DFT results

## Cu3In2AlO6 (C2/m)
MACE-MPA-0 (machine-learned potential) results
G_H: 43.41 GPa
E_Hill: 117.0 GPa
Poisson's ratio from the Hill-averaged bulk and shear moduli: 0.347
polycrystalline longitudinal elastic wave velocity v_l: 5.662 km/s
v_t (polycrystal): 2.738 km/s
Debye characteristic temperature from elastic data: 389.8 K

## hexagonal Cu3 Sn1 (P6₃/mmc, #194), (0001) face, 8.5 Å thin film
PBE+D3(BJ) results
remark: doubtful: it includes the strain energy of another functional's geometry
surface energy γ: 1.51 J m-2

## rhombohedral Bi1 Sb1 Te3 (R3m, #160), freestanding sheet, layer count 2
HSE06@PBE results
remark: doubtful
VBM depth below vacuum: 4.93 eV

## hexagonal Co1 Cu1 (P6̄m2, #187), (112̄0) face, 8.6 Å thin film
RPBE results
theoretical VBM–CBM gap: 0.00 eV

## rhombohedral Al2 C1 S1 (R3m, #160), (112̄0) face, 3.5 Å thin film
r2SCAN+D3(BJ) results
electron affinity: 2.80 eV

## monoclinic ordered Hf₀.₅Ti₀.₅O₂ (P2/c, #13), (001) face, 7.6 Å thin film
PBEsol0 results
VBM depth below vacuum: 7.99 eV

## rhombohedral ordered Cd₀.₅Zn₀.₅S (R3m, #160), point defect Au_{Zn}, on 1 of 7 sublattice sites
LDA results
remark: doubtful: the moment doesn't fit the electron count, so bands are partly filled on this k-mesh
net spin magnetization integrated over the cell: 0.769 μB
highest spin moment of any atom: 0.177 μB

## trigonal ordered In₀.₅Ga₀.₅S₀.₂₅Se₀.₇₅ (P3m1, #156), point defect As_{Se} (site 2 of 3), 16.7% As doping
PBE+D3(BJ) results
length of lattice vector a: 3.892 Å
cell length c: 15.75 Å
average nearest-neighbor distance at the 3-coordinate dopant site: 2.392 Å
ΔV/V (per-atom volumes): -0.526 %

## cubic strontium titanium oxide (Pm3̄m, #221), point defect Ni_{Ti}, on 1 of 8 sublattice sites
GGA-PBE results
theoretical maximum gap around the Fermi energy: 0.474 eV
theoretical energy of the lowest unoccupied state relative to the highest occupied state: 0.255 eV
observed: undoped SrTiO3 (cubic perovskite, Pm-3m): band gap = 3.3 eV (indirect, approximate)

## trigonal C1 Si1 Sn1 (P3m1, #156)
SevenNet-0 (machine-learned potential) results
average volume per atom: 17.3 Å^3/atom

## tetragonal ordered Mg₀.₅Cd₀.₅Te (I4̄2d, #122)
RPBE results
remark: doubtful: it includes the strain energy of another functional's geometry
ΔE_f: -0.69 eV/atom

## SnSb2Te4, neutral Sn vacancy in a sheet, 28-atom cell, from the pure elements
vdW-DF results
remark: doubtful: it includes the strain energy of another functional's geometry
formation enthalpy: 1.33 eV

## orthorhombic F4 Mg1 Ni1 (Cmmm, #65), (100) face, 9.9 Å thin film
GGA-PBEsol results
electron affinity: 6.91 eV

## monoclinic zinc tungstate (ZnWO₄) (P2/c, #13)
GGA-PBE results
length of lattice vector a: 4.738 Å
lattice parameter b: 5.819 Å
cell length c: 4.979 Å
observed: a = 4.689 Å (single crystal, 293 K, single-crystal X-ray diffraction, on the paper's own axes)

## rutile titania (P4₂/mnm, #136), (001) face, 5.9 Å thin film
HSE06 results
electron affinity: 3.54 eV
observed: TiO2 (rutile, P42/mnm): electron affinity = 4 eV

## tetragonal ordered Zn₂Sn₀.₅Si₀.₅O₄ (I4̄, #82), point defect In_{Zn}, on 1 of 8 sublattice sites
r2SCAN+D3(BJ)-ATM results
remark: doubtful: it includes the strain energy of another functional's geometry
energy of substitution: 1.03 eV

## orthorhombic Co2 Ni1 Si6 (Immm, #71)
LDA results
near-Fermi-level density of states (DOS, window half-width ≈ 0.2 eV): 0.216 states/eV per atom

## rhombohedral Co1 Ni1 (R3̄m, #166), (112̄0) face, 6.1 Å thin film
r2SCAN+rVV10 results
remark: doubtful: it includes the strain energy of another functional's geometry
surface energy γ: 2.80 J m-2

## monoclinic C7 Ge1 Si8 (Pm, #6), point defect B_{C} (site 7 of 7), 14.3% B doping
r²SCAN results
length of lattice vector a: 5.655 Å
lattice parameter b: 3.108 Å
cell length c: 10.76 Å
average nearest-neighbor distance at the 4-coordinate dopant site: 2.004 Å
ΔV/V (per-atom volumes): 2.497 %

## NaHS (P21/m), (110) surface, 8.7 Å film
r²SCAN results
geometric slab thickness excluding atomic radii: 8.158 Å
minimum nearest-neighbour distance: 1.342 Å

## alpha-germanium monotelluride, point defect Ga_{Ge}, on 1 of 16 sublattice sites
r²SCAN results
remark: doubtful
energy of substitution: -0.09 eV

## trigonal Al1 In2 P3 (P3m1, #156)
HSE06 results
theoretical maximum gap around the Fermi energy: 1.888 eV
theoretical energy of the lowest unoccupied state relative to the highest occupied state: 1.888 eV

## orthorhombic aluminium niobate (AlNbO₄) (Pnc2, #30), (010) face, 6.9 Å thin film
r²SCAN results
VBM depth below vacuum: 7.88 eV

## tetragonal Co1 Ge1 Ni1 Si1 (P4mm, #99), (110) face, 4.4 Å thin film
GGA-PBE results
E_vac − E_F: 4.79 eV

## Pb3CdTe4 (C2/m), (100) surface, 21.9 Å film
r²SCAN results
remark: doubtful: it includes the strain energy of another functional's geometry
surface energy γ: 0.38 J m-2

## hexagonal Ge2 Pt6 Si1 (P6̄, #174)
BLYP results
theoretical VBM–CBM gap: 0.00 eV

## monoclinic ordered ZrS₀.₅SeTe₀.₅ (Pm, #6), freestanding sheet, 1L
LDA results
remark: doubtful
E_vac − E_F: 5.35 eV

## zinc-blende Si₀.₅Ge₀.₅ (F4̄3m, #216), (110) face, H-terminated 11.9 Å slab
PW91 results
electron affinity: 3.53 eV

## corundum-type indium sesquioxide, (0001) face, 9.7 Å thin film
GGA-PBE results
remark: doubtful: it includes the strain energy of another functional's geometry
surface energy γ: 1.14 J m-2

## Tl3As5O9 (P31m), sheet, 1 layer
PBE0@PBE results
theoretical minimum direct band gap: 3.838 eV

## orthorhombic magnesium orthogermanate (Mg₂GeO₄) (Imma, #74)
HSE06@PBE results
theoretical maximum gap around the Fermi energy: 4.884 eV
theoretical energy of the lowest unoccupied state relative to the highest occupied state: 4.884 eV
observed: Mg2GeO4 (spinel, Fd-3m): optical gap = 5.1 eV (film, spectroscopic ellipsometry)

## monoclinic ordered In₀.₆Ga₀.₄P₀.₆As₀.₄ (Cm, #8)
GGA-PBE results
length of lattice vector a: 7.193 Å
lattice parameter b: 4.153 Å
cell length c: 17.17 Å